formula, symmetry, system, measured, theory, result
LaAlTe2, "Pm, no. 6", -2.4% strain applied along the [001] axis, -, r²SCAN, lowest zone-center optical phonon frequency (negative if imaginary) 76.65 cm-1
Ti6O, "P-31m, no. 162", under biaxial strain of -1% in the (11-20) plane, -, GFN1-xTB (tight binding), total energy per atom referenced to zero strain 1.542 meV/atom; avg. in-plane stress (+ = tension) -2.451 GPa
SrSbH, "R3m, no. 160", -, -, PET-OMat-S (machine-learned potential), lowest zone-center optical phonon frequency (negative if imaginary) 96.00 cm-1
Sr3Al2As3P, "C2, no. 5", +1.2% strain applied along the [100] axis, -, GGA-PBEsol, total energy per atom referenced to zero strain 0.909 meV/atom; σ_uniaxial (tensile > 0) 0.939 GPa
RuIrNiAl3, "P3m1, no. 156", -, -, r²SCAN, density of states N(E) averaged over approximately EF ± 0.2 eV 0.424 states/eV per atom; polarization-averaged intraband plasma energy 4.563 eV; unscreened plasma energy in the basal plane 4.540 eV; Drude plasma frequency for light polarized along c 4.607 eV; ρ0λ averaged over transport directions 14.36 10⁻¹⁶ Ω m²; resistivity–mean free path product in the basal plane 14.01 10⁻¹⁶ Ω m²
SrCa2Tl2As4, "C2/m, no. 12", -, -, GGA-PBEsol, ΔEf -0.62 eV/atom
cesium azide, "R-3m, no. 166", -, -, GW (G₀W₀@HSE06), calculated band gap 6.68 eV
Tl4BiSb3, "I4/mmm, no. 139", at the lattice parameters of In4BiSb3, -, r²SCAN+D3(BJ), density of states N(E) averaged over approximately EF ± 0.2 eV 0.445 states/eV per atom
vanadium, "Im-3m, no. 229", -, -, r²SCAN, density of states N(E) averaged over approximately EF ± 0.4 eV 1.619 states/eV per atom
TiMo2SiC4, "P3m1, no. 156", -, -, GGA-PBEsol, single-crystal elastic constant C33 228.2 GPa; single-crystal elastic constant C44 66.86 GPa; ν (Hill average) 0.381; polycrystalline longitudinal sound velocity 7.213 km/s; isotropic aggregate VS 3.167 km/s; Debye characteristic temperature from elastic data 463.8 K
TaNi5, "P-62m, no. 189", -3% strain applied along the [0001] axis, -, EAM (force field), cell volume per atom 11.5 A^3/atom
cubic potassium trifluorozincate, -, under 5 GPa, KZnF3 (Pm-3m) at ambient pressure: volume = 13.29 Å³/atom (diffraction), optB88-vdW, cell volume per atom 13.0 A^3/atom